Computed values

formula  symmetry  system  functional  remark  calculated energy band gap [eV]  measured
TiWN  Cm  -0.75% biaxial strain in the (001) plane  LAK  -  0.00  -
Zn$_{2}$CuIrLu$_{4}$  R$\bar{3}$m  -  r2SCAN+SOC  -  0.00  -
CdMn2ZnTe4  Pm  -  HSE  -  1.52  -
Al$_{5}$BN$_{6}$  P3m1  -  r²SCAN  -  4.69  -
zirconia (ZrO$_{2}$)  P4$_{2}$/nmc  -  HSE03  -  5.45  band gap 5.8 eV (tetragonal)
Ba$_{3}$O$_{2}$Se  P$\bar{3}$m1  -  WC  -  1.35  -
SnGe$_{2}$Si$_{5}$  P3m1  biaxially strained by -1.6% in the (0001) plane  GGA-PBEsol  -  0.00  -
cadmium germanium nitride (CdGeN$_{2}$)  P3m1  -  WC  -  0.00  -
PbMg  Pmma  uniaxial strain ε = +2% along [010]  GGA-PBEsol  -  0.00  -
Cd5HgTe6  P3m1  -  HSE06@PBE  -  1.18  -
2H-tungsten diselenide  -  +4.5% biaxial (0001) strain at constant perpendicular cell length  HSE06@PBE  -  1.11  unstrained WSe2 (layer-type, P63/mmc): band gap 1.2 eV
Sn$_{2}$CO$_{2}$  I$\bar{4}$m2  at 3 gigapascals  GGA-PBEsol  -  0.25  -
InGaAl2O6  R3  -3.6% biaxial strain in the (10-10) plane  r²SCAN  -  4.20  -
silica (SiO$_{2}$)  P6$_{3}$22  at 6 gigapascals  HSE06@PBE  -  7.45  SiO2 (amorphous, fused silica) at ambient pressure: band gap 9.0 eV (298 K)
cinnabar cadmium telluride  -  constrained to the HgTe lattice  GGA-PBEsol  -  0.19  unstrained CdTe (F-43m): band gap 1.56 eV (bulk)
NiCoO$_{2}$  P2/m  biaxially strained by +2.4% in the (001) plane  r²SCAN  -  1.03  -
Mn$_{2}$CaSi$_{4}$O$_{12}$  C2  -  optB88-vdW  -  0.33  -
ScFeLa$_{2}$O$_{6}$  R$\bar{3}$  under uniaxial strain of +3% in the [0001] direction, other dimensions fixed  GGA-PBE  doubtful: the run may have ended in a false, metastable or unconverged electronic or spin state  0.00  -
tungsten disulfide (WS$_{2}$)  P6$_{3}$/mmc  constrained to the WSe$_{2}$ lattice  GGA-PBEsol  -  0.53  WS2 (P63/mmc): smallest direct gap 1.97 eV (roughly, as the A exciton's energy, at an unstated temperature, by spectroscopic ellipsometry, on exfoliated multilayer flakes)
ZrNi4Zn  F-43m  +1.6% uniaxial strain along [001], other dimensions held  GGA-PBEsol  -  0.00  -
PbSnGe$_{3}$SiN$_{8}$  Pm  -  HSE06@PBE  -  1.71  -
Zn$_{3}$MgO$_{4}$  Pm  [001], [100] shear strain component = +0.75%  PBE0@PBE  -  3.85  Mg0.25Zn0.75O (alloy, wurtzite, P63mc): band gap 3.8 eV (film, 300 K, optical absorption)
HfTi3Si2Ge2  Pm  -2.4% uniaxial strain along [100]  GGA-PBE  -  0.00  -
In4AlGa3P6As2  Pm  -2.4% biaxial strain in the (001) plane  GGA-PBEsol  -  0.20  -